DFT results

Q: What does GGA-PBEsol give for monoclinic NaS₂Sb (C2/c)?
A: The volume is 23.0 Å³/atom.
In the lab, NaS2Sb (P-1) shows a volume of 23.95 Å³/atom (diffraction).

Q: What does r2SCAN meta-GGA give for rhombohedral AlGdH₆ (R3̄m)?
A: The elastic constant C44 is 40.37 GPa, the largest spin moment on one atom is 6.756 μB, the Poisson's ratio (Hill average) is 0.202, the longitudinal speed of sound in a polycrystal is 5.734 km/s, the transverse speed of sound in a polycrystal is 3.503 km/s and the elastic Debye temperature is 562.2 K.

Task: estimate the HSE06 hybrid DFT result for YZnSn (P63/mmc) (+1% biaxial strain in the (0001) plane, other dimensions held).
Answer: density of states within about 0.2 eV of the Fermi level 0.420 states/eV per atom, energy relative to the unstrained cell 2.601 meV/atom and mean in-plane stress, positive in tension 1.782 GPa

Task: estimate the GGA-PBEsol result for orthorhombic Au₂InMn (Pmmm).
Answer: density of states within about 0.4 eV of the Fermi level 0.512 states/eV per atom, highest zone-centre vibration of the computed cell 174.2 cm⁻¹ and largest spin moment on one atom 3.893 μB

Task: estimate the PET-OMAD-S (machine-learned potential) result for PtPd2Tl (P4/mmm).
Answer: volume 16.2 Å³/atom

Q: What does r2SCAN meta-GGA give for tetragonal CuNb₅ (P4/mmm)?
A: The lattice constant a is 3.330 Å, the lattice constant c is 9.176 Å, the density is 8.618 g/cm³ and the mean distance to the nearest neighbour is 2.789 Å.

Q: What does SOGGA give for trigonal S₇Se₃Sn₄Zr (P3m1) (remark: doubtful: it includes the strain energy of another functional's geometry)?
A: The energy of formation is -0.62 eV/atom.

Task: estimate the r2SCAN meta-GGA result for an isolated sheet of AsB₂N.
Answer: ionization energy 5.40 eV

Q: What does GGA-PBEsol give for tetragonal Co₈Hf (I4/mmm) (AFM stacking of FM (001) layers)?
A: The density of states within about 0.4 eV of the Fermi level is 2.077 states/eV per atom, the largest spin moment on one atom is 0.390 μB and the energy relative to the ferromagnetic start is 124.0 meV per Co atom.

Task: estimate the GGA-PBEsol result for hexagonal AlB₄Ti (P6/mmm) (+3% biaxial strain parallel to (112̄0)).
Answer: density of states within about 0.4 eV of the Fermi level 0.214 states/eV per atom, energy relative to the unstrained cell 24.83 meV/atom and mean in-plane stress, positive in tension 14.87 GPa

Q: What does r2SCAN meta-GGA give for TaNb2Mo2W6 (Cm) (-1% biaxial strain in the (100) plane)?
A: The longest distance from Mo to its first shell of neighbours is 2.798 Å and the strain normal to the (100) plane is 0.842 %.

Task: estimate the r2SCAN meta-GGA result for CaAg2PbSSe3 (P1) (at 2 GPa).
Answer: density of states within about 0.2 eV of the Fermi level 0.444 states/eV per atom